Calculated properties

Compound	Space group	Case	experiment	Functional	Remark	Result
PbSnTe2	R-3m	-	-	PBE0	-	theoretical smallest direct gap 1.303 eV
MoSn3S8	R-3m	-	-	PET-MAD-S 1.6 (machine-learned potential)	-	elastic constant C44 25.52 GPa; Poisson's ratio (Hill average) 0.246; longitudinal speed of sound in a polycrystal 4.224 km/s; transverse speed of sound in a polycrystal 2.453 km/s; elastic Debye temperature 282.4 K
Na5Mn6O12	P1	-	-	DFT (r2SCAN)	-	largest spin moment on one atom 3.750 μB
ordered InSe0.75S0.25	P3m1, No. 156	-	-	PBE+D3(BJ)	-	mean distance to the nearest neighbour 2.629 Å; lattice constant a 3.992 Å; lattice constant c 16.73 Å; mean distance from the In site to its 4 nearest neighbours 2.670 Å
ordered In0.8Ga0.2Sb	Cm, No. 8	-1.2% equibiaxial strain in (001)	-	DFT (PBE)	doubtful	energy relative to the unstrained cell 2.143 meV/atom
cubic Rb2KScF6	-	-	volume = 18.34 Å³/atom (300 K, diffraction)	DFT (PBEsol)	-	volume 18.2 Å³/atom
Ga5AlN6	P3m1, No. 156	-	-	r²SCAN0	-	theoretical smallest direct gap 4.212 eV
MgZnO2	P3m1	+3% biaxial strain in the (0001) plane, other dimensions held	-	rigid-ion Morse (force field)	-	energy relative to the unstrained cell 19.39 meV/atom; mean in-plane stress, positive in tension 8.132 GPa
Li2NbSbO6	R3	-	-	DFT (PBEsol)	-	density 4.798 g/cm³; mean distance to the nearest neighbour 1.978 Å; lattice constant a 5.229 Å; lattice constant c 14.23 Å; mean distance from the Sb site to its 6 nearest neighbours 2.007 Å
MnAu	C2/m, No. 12	-1% equibiaxial strain in (100)	-	rSCAN	-	net moment 0.00 μB/atom
TiN	-	-	-	DFT (PBE)	without LO-TO splitting	top optical phonon 505 cm-1
GaH2F	P4/mmm, No. 123	-	-	DFT (PBEsol)	-	lowest optical phonon at the zone centre (negative if imaginary) 98.89 cm⁻¹
VSeTe	-	2D sheet, in-plane strain: -0.5%, biaxial	-	AM05	-	net moment 0.33 μB/atom
PbCdSSe	P6_3mc, No. 186	-0.75% uniaxial deformation along [0001]	-	hybrid DFT (HSE06)	-	theoretical band gap 1.85 eV
α-FeF3	-	shear strain of +3.38% between the [11-20] and [1-100] directions	-	DFT (PBEsol)	-	mean distance to the nearest neighbour 1.932 Å; shortest distance from F to its first shell of neighbours 1.925 Å; longest distance from F to its first shell of neighbours 1.946 Å
rock-salt LaSb	Fm-3m, No. 225	+1% equibiaxial strain in (001)	unstrained LaSb (Fm-3m): volume = 33.93 Å³/atom (diffraction)	vdW-DF2	-	volume 38.9 Å³/atom